DFT results

crystal; symmetry; lab value; method; remark; result
NdRh3B; Pm-3m; saturation moment per atom = 0.46 μB (polycrystal, magnetization at 2 K in 120 kOe); DFT (r2SCAN); "4f moments left out; the magnetic order is undecided"; "site magnetic moment (max.) 0.22 μB; net magnetization 0.10 T; magnitude of the spin polarisation P at the Fermi energy 16 %; energy advantage of parallel spin alignment over the best alternative arrangement 3 meV per magnetic atom"
C15 uranium dialuminide; -; -; DFT (r2SCAN); -; "site magnetic moment (max.) 2.43 μB; net magnetization 0.00 T; magnitude of the spin polarisation P at the Fermi energy 0.0 %; energy advantage of parallel spin alignment over the best alternative arrangement -185 meV per magnetic atom"
BaPd3; R-3m; -; DFT (r2SCAN); the magnetic order is undecided; "site magnetic moment (max.) 0.11 μB; net magnetization 0.04 T; magnitude of the spin polarisation P at the Fermi energy 14 %; energy advantage of parallel spin alignment over the best alternative arrangement 1 meV per magnetic atom"
PtGdP; P-6m2, #187; -; DFT (r2SCAN); -; "site magnetic moment (max.) 7.09 μB; net magnetization 1.45 T; magnitude of the spin polarisation P at the Fermi energy 16 %; energy advantage of parallel spin alignment over the best alternative arrangement 22 meV per magnetic atom"
CoY2; I4/mcm, #140; -; DFT (r2SCAN); -; "site magnetic moment (max.) 1.34 μB; net magnetization 0.00 T; magnitude of the spin polarisation P at the Fermi energy 0.0 %; energy advantage of parallel spin alignment over the best alternative arrangement -60 meV per magnetic atom"
C15 Fe2Zr; -; ordered moment = 1.56 μB (MgCu2 type, for Fe), net moment = 1.15 μB/atom (at 4.2 K, from the saturation magnetisation, on a single crystal); DFT (r2SCAN); -; "site magnetic moment (max.) 2.51 μB; net magnetization 0.93 T; magnitude of the spin polarisation P at the Fermi energy 11 %; energy advantage of parallel spin alignment over the best alternative arrangement 101 meV per magnetic atom"
Eu2NBr; R-3m, #166; -; DFT (r2SCAN); the magnetic order is undecided; "site magnetic moment (max.) 6.67 μB; net magnetization 1.82 T; magnitude of the spin polarisation P at the Fermi energy 100 %; energy advantage of parallel spin alignment over the best alternative arrangement 1 meV per magnetic atom"
Ca3Ni8Cd; R-3m; -; DFT (r2SCAN); the magnetic order is undecided; "site magnetic moment (max.) 0.53 μB; net magnetization 0.16 T; magnitude of the spin polarisation P at the Fermi energy 55 %; energy advantage of parallel spin alignment over the best alternative arrangement 2 meV per magnetic atom"
CuGdOSe; P4/nmm, #129; -; DFT (r2SCAN); -; "site magnetic moment (max.) 6.84 μB; net magnetization 0.00 T; energy advantage of parallel spin alignment over the best alternative arrangement -4 meV per magnetic atom"
La2CeNiO6; P4/mmm; -; r²SCAN+U; -; "site magnetic moment (max.) 1.59 μB; net magnetization 0.00 T; energy advantage of parallel spin alignment over the best alternative arrangement -133 meV per magnetic atom"
CsBa2Au5Sn; P3m1; -; DFT (PBE); -; "site magnetic moment (max.) 0.10 μB; net magnetization 0.02 T; magnitude of the spin polarisation P at the Fermi energy 10 %; energy advantage of parallel spin alignment over the best alternative arrangement 9 meV per magnetic atom"
InY2; P63/mmc, #194; -; DFT (PBE); -; "site magnetic moment (max.) 0.16 μB; net magnetization 0.06 T; magnitude of the spin polarisation P at the Fermi energy 38 %; energy advantage of parallel spin alignment over the best alternative arrangement 2 meV per magnetic atom"
SnCoHf; P-62m, #189; -; DFT (r2SCAN); -; "site magnetic moment (max.) 1.24 μB; net magnetization 0.00 T; magnitude of the spin polarisation P at the Fermi energy 0.0 %; energy advantage of parallel spin alignment over the best alternative arrangement -73 meV per magnetic atom"
FeScSi; Pnma, #62; -; DFT (r2SCAN); -; "site magnetic moment (max.) 2.52 μB; net magnetization 0.00 T; magnitude of the spin polarisation P at the Fermi energy 0.0 %; energy advantage of parallel spin alignment over the best alternative arrangement -34 meV per magnetic atom"
GdB2C2; P4/mbm; -; DFT (r2SCAN); -; "site magnetic moment (max.) 6.97 μB; net magnetization 0.00 T; magnitude of the spin polarisation P at the Fermi energy 0.0 %; energy advantage of parallel spin alignment over the best alternative arrangement -6 meV per magnetic atom"
Bi3La2Ba2; I213, #199; -; DFT (PBE); -; "site magnetic moment (max.) 0.18 μB; net magnetization 0.04 T; magnitude of the spin polarisation P at the Fermi energy 57 %; energy advantage of parallel spin alignment over the best alternative arrangement 9.5 meV per magnetic atom"
FeCuLa2O6; R-3, #148; -; r²SCAN+U; -; "site magnetic moment (max.) 3.76 μB; net magnetization 0.30 T; energy advantage of parallel spin alignment over the best alternative arrangement 118 meV per magnetic atom"
Pd3Mg; P63/mmc, #194; -; DFT (r2SCAN); the magnetic order is undecided; "site magnetic moment (max.) 0.08 μB; net magnetization 0.04 T; magnitude of the spin polarisation P at the Fermi energy 3 %; energy advantage of parallel spin alignment over the best alternative arrangement 0.0 meV per magnetic atom"
BiScLi; P4/nmm, #129; -; r²SCAN+rVV10; the magnetic order is undecided; "site magnetic moment (max.) 0.55 μB; net magnetization 0.14 T; magnitude of the spin polarisation P at the Fermi energy 52 %; energy advantage of parallel spin alignment over the best alternative arrangement 1 meV per magnetic atom"
Eu2O2Te; I4/mmm, #139; -; DFT (r2SCAN); -; "site magnetic moment (max.) 6.12 μB; net magnetization 1.35 T; magnitude of the spin polarisation P at the Fermi energy 75 %; energy advantage of parallel spin alignment over the best alternative arrangement 7 meV per magnetic atom"
Ni2CoV; Ama2, #40; -; DFT (r2SCAN); -; "site magnetic moment (max.) 1.32 μB; net magnetization 0.00 T; magnitude of the spin polarisation P at the Fermi energy 0.0 %"
EuNa2O2; P-3m1, #164; -; DFT (r2SCAN); the magnetic order is undecided; "site magnetic moment (max.) 6.71 μB; net magnetization 1.09 T; magnitude of the spin polarisation P at the Fermi energy 91 %; energy advantage of parallel spin alignment over the best alternative arrangement 1 meV per magnetic atom"
NpAg2Au2; C2/m; -; DFT (r2SCAN); -; "site magnetic moment (max.) 3.76 μB; net magnetization 0.00 T; magnitude of the spin polarisation P at the Fermi energy 0.0 %; energy advantage of parallel spin alignment over the best alternative arrangement -17.6 meV per magnetic atom"
NiCuO3; R-3, #148; -; DFT (r2SCAN); -; "site magnetic moment (max.) 0.77 μB; net magnetization 0.26 T; magnitude of the spin polarisation P at the Fermi energy 100 %"